{"formula": "Ge1 Si3(100)", "sg": "Pmmn, No. 59", "case": "9.7 Å film, hydrogen-capped", "xc": "HSE06 hybrid DFT", "theoretical band gap [eV]": 1.7}
{"formula": "Ba3CrN3", "sg": "P63/m", "case": "(0001) surface, 8.1 Å film", "xc": "PBEsol+DMFT", "theoretical band gap [eV]": 0.0}
{"formula": "Ca4 N1 Sb2(100)", "sg": "I4/mmm, No. 139", "case": "4.7 Å film", "xc": "HSE06 hybrid DFT", "theoretical band gap [eV]": 0.0}
{"formula": "Nb7 Ta2(010)", "sg": "C2/m, No. 12", "case": "9.3 Å film", "xc": "r2SCAN meta-GGA", "theoretical band gap [eV]": 0.0}
{"formula": "I6 Pb2 Sr1", "sg": "C2/m, No. 12", "xc": "DD-r2SCANH", "theoretical band gap [eV]": 3.7}
{"formula": "Nb2 Ni1 S4 Se2", "sg": "C2/m, No. 12", "xc": "rMS-RPBEl", "theoretical band gap [eV]": 0.0}
{"formula": "N1 Sn1 Zr3", "sg": "Cmcm, No. 63", "xc": "DFT-LDA", "theoretical band gap [eV]": 0.0}
{"formula": "AgCd2GaS4", "sg": "I-42m", "case": "(100) surface, 5.7 Å film", "xc": "HSE06 hybrid DFT", "theoretical band gap [eV]": 2.5, "expt.": "bulk AgCd2GaS4 (Pmn21): band gap = 2.28 eV (single crystal, 297 K, optical absorption edge)"}